| compound | space group | case | theory | remark | result | measured |
|---|---|---|---|---|---|---|
| VCoSi | - | (110) film, about 12 Å thick (on the ordered crystal's own axes) | DFT-r2SCAN | - | ionization potential 4.46 eV | - |
| tetragonal GeSi<sub>2</sub>N<sub>4</sub> | I-42d, #122 | - | DFT-HSE06 | - | calculated band gap 4.75 eV | - |
| (110)-oriented zinc blende AlN surface | - | slab thickness = 13.9 Å | DFT-r2SCAN | doubtful: it includes the strain energy of another functional's geometry | surface energy 2.53 J/m² | - |
| orthorhombic ordered Mg<sub>0.4</sub>Zn<sub>0.6</sub>O | Imm2, #44 | In-for-Mg substitution (In<sub>Mg</sub>), 1 out of 6 | DFT-r2SCAN | - | lattice constant a 3.266 Å; lattice constant b 16.30 Å; lattice constant c 4.563 Å; mean distance from the doped site to its 4 nearest neighbours 2.102 Å; change in volume per atom 2.887 % | - |
| β-MgCl<sub>2</sub> | - | - | PBE0 | - | calculated band gap 7.69 eV | MgCl2 (R-3m): band gap = 7.5 eV (estimated from Cl K X-ray emission and absorption spectra) |
| cubic MoAl<sub>12</sub> | Im-3, #204 | - | DFT (LDA) | - | density of states within about 0.4 eV of the Fermi level 0.318 states/eV per atom | - |
| (110)-oriented zinc blende Si<sub>0.5</sub>Ge<sub>0.5</sub> surface | F-43m, #216 | 5.9 Å film with H-terminated surfaces | HSE06@PBE | - | electron affinity 2.90 eV | - |
| (010)-oriented orthorhombic ZnSiN<sub>2</sub> surface | - | slab thickness = 9.5 Å | MACE-MPA-0+D3(BJ) (machine-learned potential) | - | surface energy 2.54 J/m² | - |